PBE predicts that Cu2OSe (P-4m2, #115) (biaxially strained by -0.8% in the (001) plane) has a V/N of 15 A^3/atom.

PBEsol gives HfZr2TiO8 (Pm, #6) (+0.5% uniaxial deformation along [001]) a V/N of 20 A^3/atom.

PBE+D3(BJ) predicts that WMoS2Se2 (P-6m2, #187) (-1% uniaxial deformation along [1-100]) has a V/N of 18 A^3/atom.

LDA gives In4PBi3 (Amm2, #38) (-0.5% uniaxial deformation along [010]) a V/N of 26 A^3/atom.

PBEsol predicts that CrFe2 (Fmmm, #69) (biaxially strained by +1% in the (001) plane) has a V/N of 11 A^3/atom.

r²SCAN gives CuAu-I AlGaAs2 (biaxially strained by +3% in the (110) plane) a V/N of 24 A^3/atom.

PBE gives HfTa2Nb2C5 (Imm2, #44) (biaxially strained by +2% in the (001) plane) a V/N of 12 A^3/atom.

PET-OMat-S+D3(BJ) (machine-learned potential) gives In2Al2BAs5 (Cm) (-2% biaxial strain in the (001) plane) a V/N of 22 A^3/atom.

Measurements on PdTe2 (P-3m1) find a volume of 23.90 Å³/atom (113 K, diffraction). PW91 gives PdTe2 (Pa-3) a V/N of 25 A^3/atom.

LDA predicts that BaCaHfTiO6 (I-4, #82) (under an applied pressure of 5 GPa) has a V/N of 12 A^3/atom.

In the lab, Ti2N (I41/amd) at ambient pressure shows a volume of 12.58 Å³/atom (diffraction). CHGNet 0.3.0 (machine-learned potential) predicts that delta′-dititanium nitride (under an applied pressure of 7.5 GPa) has a V/N of 12 A^3/atom.

PBE gives TiSi3O8 (Pmm2, #25) a V/N of 9 A^3/atom.

r2SCAN+rVV10 gives Sn2SiGe3 (P3m1, #156) a V/N of 26 A^3/atom.

PBE+D3(BJ) gives In4Ga4SSe7 (Pm, #6) (+2.4% uniaxial deformation along [010]) a V/N of 27 A^3/atom.

PET-OMAD-S (machine-learned potential) gives Ti4Mo4C5 (Cm) a V/N of 12 A^3/atom.

Measurements on TiS2 (C2/m) at ambient pressure find a volume of 39.12 Å³/atom (diffraction). GFN1-xTB (tight binding) predicts that titanium disulfide (TiS2) (I-42d, #122) (under an applied pressure of 0.5 GPa) (remark: doubtful: it relaxed to a cell whose proportions differ from the given one's by over 8%) has a V/N of 21 A^3/atom.